DFT results

Boltzmann equation in the hybrid HSE06 predicts that BaCu2SnS4 (P3121) has a relative weight of the Wigner coherence term in κ_lat at 300 K (BTE with the HSE06 hybrid functional) of 12.49 %, a ratio of κL along the most conductive direction to that along the least conductive at 300 K (Boltzmann transport, HSE06) of 1.05, a smallest principal value of the HSE06 BTE lattice thermal conductivity tensor at 300 K of 1.49 W/(m·K), an avg. phonon linewidth/frequency (300 K, BTE, HSE06) of 4.71 % and an average lattice thermal conductivity at 300 K (HSE06) of 1.54 W/(m·K).
Boltzmann equation in the hybrid HSE06 predicts that monoclinic NaK₂BP₂ (C2/m, monoclinic) has a relative weight of the Wigner coherence term in κ_lat at 300 K (BTE with the HSE06 hybrid functional) of 26.16 %, a ratio of κL along the most conductive direction to that along the least conductive at 300 K (Boltzmann transport, HSE06) of 1.46, a smallest principal value of the HSE06 BTE lattice thermal conductivity tensor at 300 K of 0.68 W/(m·K), an avg. phonon linewidth/frequency (300 K, BTE, HSE06) of 4.81 % and an average lattice thermal conductivity at 300 K (HSE06) of 0.86 W/(m·K).
Boltzmann equation in the hybrid HSE06 gives trigonal AlBiTeO₆ (P312, trigonal) a relative weight of the Wigner coherence term in κ_lat at 300 K (BTE with the HSE06 hybrid functional) of 3.58 %, a ratio of κL along the most conductive direction to that along the least conductive at 300 K (Boltzmann transport, HSE06) of 1.37, a smallest principal value of the HSE06 BTE lattice thermal conductivity tensor at 300 K of 4.84 W/(m·K), an avg. phonon linewidth/frequency (300 K, BTE, HSE06) of 1.31 % and an average lattice thermal conductivity at 300 K (HSE06) of 6.02 W/(m·K).
Boltzmann equation in the hybrid HSE06 gives triclinic CrPdF₆ (P-1, triclinic) a relative weight of the Wigner coherence term in κ_lat at 300 K (BTE with the HSE06 hybrid functional) of 3.54 % and an avg. phonon linewidth/frequency (300 K, BTE, HSE06) of 2.41 %.
Boltzmann equation in the hybrid HSE06 gives chalcopyrite BeSiAs₂ a relative weight of the Wigner coherence term in κ_lat at 300 K (BTE with the HSE06 hybrid functional) of 0.37 %, a ratio of κL along the most conductive direction to that along the least conductive at 300 K (Boltzmann transport, HSE06) of 1.02, a smallest principal value of the HSE06 BTE lattice thermal conductivity tensor at 300 K of 137.01 W/(m·K), an avg. phonon linewidth/frequency (300 K, BTE, HSE06) of 0.19 %, an orientationally averaged κph at T = 300 K from the BTE with HSE06 force constants of 137.99 W/(m·K) and a κl,avg (HSE06, T = 300 K, grain size 20 nm) of 9.24 W/(m·K).
Boltzmann equation in the hybrid HSE06 gives monoclinic VZrO₄ (P2/c, monoclinic) a relative weight of the Wigner coherence term in κ_lat at 300 K (BTE with the HSE06 hybrid functional) of 6.33 % and a mean relative phonon linewidth at 300 K (HSE06) of 1.9 %.
Boltzmann equation in the hybrid HSE06 gives Ca2ScNbO6 (P21/c) a relative weight of the Wigner coherence term in κ_lat at 300 K (BTE with the HSE06 hybrid functional) of 15.31 %, a ratio of κL along the most conductive direction to that along the least conductive at 300 K (Boltzmann transport, HSE06) of 1.10, a smallest principal value of the HSE06 BTE lattice thermal conductivity tensor at 300 K of 4.62 W/(m·K), a mean relative phonon linewidth at 300 K (HSE06) of 2.5 % and an orientationally averaged κph at T = 300 K from the BTE with HSE06 force constants of 4.85 W/(m·K).
Boltzmann equation in the hybrid HSE06 gives orthorhombic Sn₃TiO₈ (Immm, orthorhombic) a relative weight of the Wigner coherence term in κ_lat at 300 K (BTE with the HSE06 hybrid functional) of 2.00 %, a ratio of κL along the most conductive direction to that along the least conductive at 300 K (Boltzmann transport, HSE06) of 1.50, a HSE06 lattice thermal conductivity along the least conductive direction at 300 K of 17.3 W/(m·K), an avg. phonon linewidth/frequency (300 K, BTE, HSE06) of 1.40 % and an orientationally averaged κph at T = 300 K from the BTE with HSE06 force constants of 20.95 W/(m·K).
Boltzmann equation in the hybrid HSE06 gives M'-TaDyO₄ a relative weight of the Wigner coherence term in κ_lat at 300 K (BTE with the HSE06 hybrid functional) of 5.30 %, a HSE06 anisotropy ratio (max/min) of the lattice thermal conductivity at 300 K of 1.9, a HSE06 lattice thermal conductivity along the least conductive direction at 300 K of 4.04 W/(m·K), a mean relative phonon linewidth at 300 K (HSE06) of 2.0 % and an orientationally averaged κph at T = 300 K from the BTE with HSE06 force constants of 6.05 W/(m·K).
Boltzmann equation in the hybrid HSE06 predicts that orthorhombic GaZn₂O₂N (Cmc2₁, orthorhombic) has a relative weight of the Wigner coherence term in κ_lat at 300 K (BTE with the HSE06 hybrid functional) of 1.00 %, a ratio of κL along the most conductive direction to that along the least conductive at 300 K (Boltzmann transport, HSE06) of 1.18, a smallest principal value of the HSE06 BTE lattice thermal conductivity tensor at 300 K of 34.59 W/(m·K), an avg. phonon linewidth/frequency (300 K, BTE, HSE06) of 1.10 % and an average lattice thermal conductivity at 300 K (HSE06) of 37.9 W/(m·K).
Boltzmann equation in the hybrid HSE06 predicts that rhombohedral AlNdO₃ has a relative weight of the Wigner coherence term in κ_lat at 300 K (BTE with the HSE06 hybrid functional) of 9.14 %, a ratio of κL along the most conductive direction to that along the least conductive at 300 K (Boltzmann transport, HSE06) of 1.53, a smallest principal value of the HSE06 BTE lattice thermal conductivity tensor at 300 K of 5.64 W/(m·K), an avg. phonon linewidth/frequency (300 K, BTE, HSE06) of 2.54 % and an average lattice thermal conductivity at 300 K (HSE06) of 6.63 W/(m·K). In the lab, it shows a thermal conductivity of 7.5 W/(m K) (295 K).
Boltzmann equation in the hybrid HSE06 predicts that bunsenite (NiO) has a relative weight of the Wigner coherence term in κ_lat at 300 K (BTE with the HSE06 hybrid functional) of 0.38 % and an avg. phonon linewidth/frequency (300 K, BTE, HSE06) of 1.52 %.
Boltzmann equation in the hybrid HSE06 gives trigonal Mg₂SrN₂ (P-3m1, trigonal) a relative weight of the Wigner coherence term in κ_lat at 300 K (BTE with the HSE06 hybrid functional) of 1.82 %, a HSE06 anisotropy ratio (max/min) of the lattice thermal conductivity at 300 K of 1.51, a HSE06 lattice thermal conductivity along the least conductive direction at 300 K of 8.01 W/(m·K), a mean relative phonon linewidth at 300 K (HSE06) of 1.7 % and an orientationally averaged κph at T = 300 K from the BTE with HSE06 force constants of 10.75 W/(m·K).
Boltzmann equation in the hybrid HSE06 gives monoclinic Zn₃K₂O₄ (C2/c, monoclinic) a relative weight of the Wigner coherence term in κ_lat at 300 K (BTE with the HSE06 hybrid functional) of 15.15 %, a ratio of κL along the most conductive direction to that along the least conductive at 300 K (Boltzmann transport, HSE06) of 1.68, a smallest principal value of the HSE06 BTE lattice thermal conductivity tensor at 300 K of 1.99 W/(m·K), an avg. phonon linewidth/frequency (300 K, BTE, HSE06) of 2.89 %, an orientationally averaged κph at T = 300 K from the BTE with HSE06 force constants of 2.49 W/(m·K) and a κl,avg (HSE06, T = 300 K, grain size 20 nm) of 1.54 W/(m·K).
Boltzmann equation in the hybrid HSE06 gives kilchoanite (Ca₃Si₂O₇) a relative weight of the Wigner coherence term in κ_lat at 300 K (BTE with the HSE06 hybrid functional) of 25.76 %, an avg. phonon linewidth/frequency (300 K, BTE, HSE06) of 2.17 % and an average lattice thermal conductivity at 300 K (HSE06) of 2.21 W/(m·K).
Boltzmann equation in the hybrid HSE06 gives pseudowollastonite-type SrGeO₃ a relative weight of the Wigner coherence term in κ_lat at 300 K (BTE with the HSE06 hybrid functional) of 24.42 %, a HSE06 anisotropy ratio (max/min) of the lattice thermal conductivity at 300 K of 1.45, a HSE06 lattice thermal conductivity along the least conductive direction at 300 K of 1.42 W/(m·K), a mean relative phonon linewidth at 300 K (HSE06) of 5.0 % and an orientationally averaged κph at T = 300 K from the BTE with HSE06 force constants of 1.65 W/(m·K).
Boltzmann equation in the hybrid HSE06 gives monoclinic CrMgSrF₇ (P2₁/c, monoclinic) a relative weight of the Wigner coherence term in κ_lat at 300 K (BTE with the HSE06 hybrid functional) of 49.00 % and an avg. phonon linewidth/frequency (300 K, BTE, HSE06) of 4.70 %.
Boltzmann equation in the hybrid HSE06 gives zinc blende GaAs a relative weight of the Wigner coherence term in κ_lat at 300 K (BTE with the HSE06 hybrid functional) of 0.28 %, a ratio of κL along the most conductive direction to that along the least conductive at 300 K (Boltzmann transport, HSE06) of 1.00, a smallest principal value of the HSE06 BTE lattice thermal conductivity tensor at 300 K of 45.05 W/(m·K), an avg. phonon linewidth/frequency (300 K, BTE, HSE06) of 0.48 % and an average lattice thermal conductivity at 300 K (HSE06) of 45.1 W/(m·K). When it is measured, the thermal conductivity is 0.46 W/(cm K) (300 K).
Boltzmann equation in the hybrid HSE06 gives B20 RuGe (P213) a relative weight of the Wigner coherence term in κ_lat at 300 K (BTE with the HSE06 hybrid functional) of 1.00 %, a ratio of κL along the most conductive direction to that along the least conductive at 300 K (Boltzmann transport, HSE06) of 1.00, a smallest principal value of the HSE06 BTE lattice thermal conductivity tensor at 300 K of 11.70 W/(m·K), an avg. phonon linewidth/frequency (300 K, BTE, HSE06) of 0.50 % and an average lattice thermal conductivity at 300 K (HSE06) of 11.7 W/(m·K).
Boltzmann equation in the hybrid HSE06 predicts that hexagonal InBiO₂ (P6₃/mmc, hexagonal) has a relative weight of the Wigner coherence term in κ_lat at 300 K (BTE with the HSE06 hybrid functional) of 3.46 % and an avg. phonon linewidth/frequency (300 K, BTE, HSE06) of 3.96 %.
Boltzmann equation in the hybrid HSE06 gives tetragonal ordered In₀.₅Al₀.₅Sb (P-4m2, tetragonal) a relative weight of the Wigner coherence term in κ_lat at 300 K (BTE with the HSE06 hybrid functional) of 0.15 %, a ratio of κL along the most conductive direction to that along the least conductive at 300 K (Boltzmann transport, HSE06) of 1.28, a smallest principal value of the HSE06 BTE lattice thermal conductivity tensor at 300 K of 15.28 W/(m·K), an avg. phonon linewidth/frequency (300 K, BTE, HSE06) of 0.49 % and an average lattice thermal conductivity at 300 K (HSE06) of 18.2 W/(m·K).
Boltzmann equation in the hybrid HSE06 predicts that FeAl3 (P42/mnm) has a relative weight of the Wigner coherence term in κ_lat at 300 K (BTE with the HSE06 hybrid functional) of 3.74 %, a ratio of κL along the most conductive direction to that along the least conductive at 300 K (Boltzmann transport, HSE06) of 1.24, a smallest principal value of the HSE06 BTE lattice thermal conductivity tensor at 300 K of 8.92 W/(m·K), a mean relative phonon linewidth at 300 K (HSE06) of 1.0 % and an average lattice thermal conductivity at 300 K (HSE06) of 10.34 W/(m·K). Measurements on FeAl3 (C2/m) find a thermal conductivity of 7.95 W/(m K) (thin reaction layer between steel and cast Al).
Boltzmann equation in the hybrid HSE06 predicts that tetragonal Ga₄GeSb₂Te (I-42m, tetragonal) has a relative weight of the Wigner coherence term in κ_lat at 300 K (BTE with the HSE06 hybrid functional) of 0.70 %, a ratio of κL along the most conductive direction to that along the least conductive at 300 K (Boltzmann transport, HSE06) of 1.12, a HSE06 lattice thermal conductivity along the least conductive direction at 300 K of 12.01 W/(m·K), an avg. phonon linewidth/frequency (300 K, BTE, HSE06) of 0.73 % and an orientationally averaged κph at T = 300 K from the BTE with HSE06 force constants of 12.99 W/(m·K).
Boltzmann equation in the hybrid HSE06 gives orthorhombic ZrY₂O₅ (Pnma, orthorhombic) a relative weight of the Wigner coherence term in κ_lat at 300 K (BTE with the HSE06 hybrid functional) of 10.82 %, a ratio of κL along the most conductive direction to that along the least conductive at 300 K (Boltzmann transport, HSE06) of 1.32, a smallest principal value of the HSE06 BTE lattice thermal conductivity tensor at 300 K of 5.46 W/(m·K), an avg. phonon linewidth/frequency (300 K, BTE, HSE06) of 2.02 %, an orientationally averaged κph at T = 300 K from the BTE with HSE06 force constants of 6.32 W/(m·K) and a κl,avg (HSE06, T = 300 K, grain size 20 nm) of 3.07 W/(m·K).
Boltzmann equation in the hybrid HSE06 gives Na4Sn5O12 (P-1) a relative weight of the Wigner coherence term in κ_lat at 300 K (BTE with the HSE06 hybrid functional) of 26.20 %, a HSE06 anisotropy ratio (max/min) of the lattice thermal conductivity at 300 K of 1.52, a HSE06 lattice thermal conductivity along the least conductive direction at 300 K of 1.26 W/(m·K), a mean relative phonon linewidth at 300 K (HSE06) of 3.0 % and an orientationally averaged κph at T = 300 K from the BTE with HSE06 force constants of 1.57 W/(m·K).
Boltzmann equation in the hybrid HSE06+D3 predicts that orthorhombic HfSe₅ (Cmcm, orthorhombic) (remark: relaxed again to a b axis 7% shorter than its try's) has a relative weight of the Wigner coherence term in κ_lat at 300 K (BTE with the HSE06 hybrid functional) of 3.95 % and an avg. phonon linewidth/frequency (300 K, BTE, HSE06) of 1.62 %.
Boltzmann equation in the hybrid HSE06 predicts that rhombohedral InCdSbTe (R3m, rhombohedral) has a relative weight of the Wigner coherence term in κ_lat at 300 K (BTE with the HSE06 hybrid functional) of 0.77 %, a ratio of κL along the most conductive direction to that along the least conductive at 300 K (Boltzmann transport, HSE06) of 1.09, a smallest principal value of the HSE06 BTE lattice thermal conductivity tensor at 300 K of 6.19 W/(m·K), a mean relative phonon linewidth at 300 K (HSE06) of 1.4 % and an average lattice thermal conductivity at 300 K (HSE06) of 6.54 W/(m·K).
Boltzmann equation in the hybrid HSE06 gives orthorhombic Sc₂CaO₄ (Pnma, orthorhombic) a relative weight of the Wigner coherence term in κ_lat at 300 K (BTE with the HSE06 hybrid functional) of 10.29 %, a ratio of κL along the most conductive direction to that along the least conductive at 300 K (Boltzmann transport, HSE06) of 2.39, a smallest principal value of the HSE06 BTE lattice thermal conductivity tensor at 300 K of 4.64 W/(m·K), a mean relative phonon linewidth at 300 K (HSE06) of 1.9 % and an orientationally averaged κph at T = 300 K from the BTE with HSE06 force constants of 6.80 W/(m·K).
Boltzmann equation in the hybrid HSE06 gives trigonal ordered Mg₀.₂₅Zn₀.₇₅S (P3m1, trigonal) a relative weight of the Wigner coherence term in κ_lat at 300 K (BTE with the HSE06 hybrid functional) of 0.67 %, a ratio of κL along the most conductive direction to that along the least conductive at 300 K (Boltzmann transport, HSE06) of 1.46, a smallest principal value of the HSE06 BTE lattice thermal conductivity tensor at 300 K of 14.27 W/(m·K), an avg. phonon linewidth/frequency (300 K, BTE, HSE06) of 1.53 % and an average lattice thermal conductivity at 300 K (HSE06) of 18.6 W/(m·K).
Boltzmann equation in the hybrid HSE06 gives rhombohedral MoLa₃O₆ (R-3, rhombohedral) a relative weight of the Wigner coherence term in κ_lat at 300 K (BTE with the HSE06 hybrid functional) of 5.65 % and a mean relative phonon linewidth at 300 K (HSE06) of 2.1 %.
Boltzmann equation in the hybrid HSE06 gives tetragonal ordered Mg₀.₈Cd₀.₂S (I-4m2, tetragonal) a relative weight of the Wigner coherence term in κ_lat at 300 K (BTE with the HSE06 hybrid functional) of 1.18 %, a ratio of κL along the most conductive direction to that along the least conductive at 300 K (Boltzmann transport, HSE06) of 2.49, a smallest principal value of the HSE06 BTE lattice thermal conductivity tensor at 300 K of 6.30 W/(m·K), a mean relative phonon linewidth at 300 K (HSE06) of 0.9 % and an orientationally averaged κph at T = 300 K from the BTE with HSE06 force constants of 12.58 W/(m·K).
Boltzmann equation in the hybrid HSE06 predicts that P2O5 (Fdd2) has a relative weight of the Wigner coherence term in κ_lat at 300 K (BTE with the HSE06 hybrid functional) of 10.78 %, a ratio of κL along the most conductive direction to that along the least conductive at 300 K (Boltzmann transport, HSE06) of 2.02, a smallest principal value of the HSE06 BTE lattice thermal conductivity tensor at 300 K of 2.65 W/(m·K), an avg. phonon linewidth/frequency (300 K, BTE, HSE06) of 2.09 % and an average lattice thermal conductivity at 300 K (HSE06) of 3.75 W/(m·K).